First-principles data

Within GW (G0W0@PBE), Al2GeSiO7 (space group Cm) is found to have a computed smallest direct gap of 6.483 eV.
GeSi2C2 (space group R3m) was studied in rev-vdW-DF2, where its density of states within about 0.2 eV of the Fermi level equals 0.246 states/eV per atom.
NaNiSbO4 (space group Imma) was studied in PBE+U, where its volume equals 13 Å³/atom.
Ag3Al5 (space group Amm2) (ε_[001] = +0.75%, uniaxial) was studied in EAM (force field), where its volume equals 17 Å³/atom.
Within GFN1-xTB (tight binding), an atomically thin sheet of WS2 (both in-plane lattice constants changed by +0.8%) is found to have an energy relative to the unstrained cell of 1.628 meV/atom and a mean in-plane stress, positive in tension of 1.080 N/m.
TiSn2S3Se3 (space group P3m1) was studied in HSE, where its computed smallest direct gap equals 1.064 eV.
BeNi (space group Pm-3m) was studied in GGA-PBE, where its volume equals 9 Å³/atom.
HfNbGe2Si2 (space group C2) (+1% uniaxial deformation along [010], cell otherwise fixed) was studied in GGA-PBE, where its density of states within about 0.2 eV of the Fermi level equals 0.294 states/eV per atom, its energy relative to the unstrained cell equals 1.223 meV/atom and its uniaxial stress, positive in tension equals 2.455 GPa.
Within revTPSS, Tl3VSe4 (space group I-43m) (remark: doubtful) is found to have a hole mass (harmonic mean over directions) of 0.843 m_e.
ilmenite LiNbO3 was studied in GGA-PBE, where its lowest optical phonon at the zone centre (negative if imaginary) equals 163.2 cm⁻¹.
Within SevenNet-0 (machine-learned potential), Sc2CO (space group P-6m2) is found to have a volume of 15 Å³/atom.
Gd2Au2GaAs (space group P-6m2) was studied in r²SCAN (remark: doubtful: it includes the strain energy of another functional's geometry), where its formation energy equals -0.9 eV/atom.
An atomically thin sheet of GeO was studied in r²SCAN, where its hole mass (harmonic mean over directions) equals 2.646 m_e.
Within GGA-PBEsol, Cd2GeSiO6 (space group R3) (+0.8% uniaxial strain along [0001]) (remark: without LO-TO splitting) is found to have a highest zone-center phonon frequency of 712 cm-1.
Pb3Sn2S2Se3 (space group R3m) (+1.5% biaxial strain in the (001) plane) was studied in GGA-PBEsol, where its volume equals 27 Å³/atom.
Within MACE-MPA-0 (machine-learned potential), ordered Pd2Ge0.75Si0.25 (space group Pmm2) is found to have a volume of 15 Å³/atom.
AlSb (space group F-43m) (ε_[110] = -1.6%, uniaxial) was studied in PET-MAD-S 1.6 (machine-learned potential), where its volume equals 29 Å³/atom. When unstrained AlSb (F-43m) is measured, the volume is 28.86 Å³/atom (diffraction).
Within GGA-PBE, HfSiC2 (space group P63mc) ((0001)-plane biaxial strain: -0.8%) is found to have a mean electron effective mass of 0.30 m_e.
Within GGA-PBEsol, PbHfO3 (space group P4mm) is found to have a formation energy of -2.6 eV/atom.
Within r²SCAN, Li13Al5 (space group P-3m1) is found to have a density of 1.231 g/cm³, a mean distance to the nearest neighbour of 2.711 Å, a lattice constant a of 4.588 Å, a lattice constant c of 16.66 Å and a mean distance from the Al site to its first shell of neighbours of 2.948 Å.
Within GGA-PBEsol, Heusler MnFe2Al (space group Fm-3m) (remark: not the ground state) is found to have a lattice constant a of 5.601 Å, a density of 7.320 g/cm³, a mean distance to the nearest neighbour of 2.425 Å, a shortest distance from Mn to its first shell of neighbours of 2.425 Å and a longest distance from Mn to its first shell of neighbours of 2.425 Å. In the lab, MnFe2Al (Fm-3m) shows a = 5.816 Å (L21, 298 K).
Within r²SCAN, gamma-TiCu (space group P4/nmm) (remark: doubtful: it includes the strain energy of another functional's geometry) is found to have an energy relative to the P-6m2 structure of -314.1 meV/atom.
Within HSE06@PBE, In2AlP2As (space group P3m1) (+3% biaxial strain parallel to (0001), zero out-of-plane strain) is found to have a computed smallest direct gap of 1.030 eV.
Within PBE+D3(BJ), 51R-SiC (space group R3m) (remark: doubtful: it includes the strain energy of another functional's geometry) is found to have a formation energy of -0.3 eV/atom. When SiC (cubic, beta, F-43m) is measured, the formation enthalpy is -65.3 kJ/mol, or -0.338 eV/atom (298.15 K).
Mg3S2Se (space group Cm) was studied in vdW-DF2, where its mean electron effective mass equals 0.23 m_e.
Within EAM (force field), NiAl5 (space group C2/m) (+1.5% biaxial strain in the (001) plane) is found to have a volume of 15 Å³/atom.
Within LDA, ordered W0.5Mo0.5O3 (space group P4mm) (at 1.5 GPa) (remark: without LO-TO splitting) is found to have a highest zone-center phonon frequency of 1052 cm-1.
spinel CdCr2Se4 (space group Fd-3m) was studied in revPBE, where its largest spin moment on one atom equals 2.830 μB.
In4Sb2STe8 (space group C2/m) (lattice fixed to that of Bi4Sb2STe8) was studied in LDA, where its computed band gap equals 0.0 eV.
V (space group Im-3m) was studied in r2SCAN+rVV10, where its density of states within about 0.2 eV of the Fermi level equals 1.644 states/eV per atom, its mean Fermi velocity equals 4.166 10⁵ m/s, its Drude plasma energy (mean over directions) equals 8.238 eV and its resistivity times mean free path, ρλ (mean over directions) equals 3.529 10⁻¹⁶ Ω m². Measurements on it find a plasma energy of 4.92 eV (from infrared Drude fit, optical).
Within GGA-PBE, TiVGe2 (space group Pmmm) (at 1.5 GPa) is found to have a density of states within about 0.2 eV of the Fermi level of 0.740 states/eV per atom.
Rb2TaNbO6 (space group P4/mmm) was studied in optB88-vdW, where its formation energy equals -3.0 eV/atom.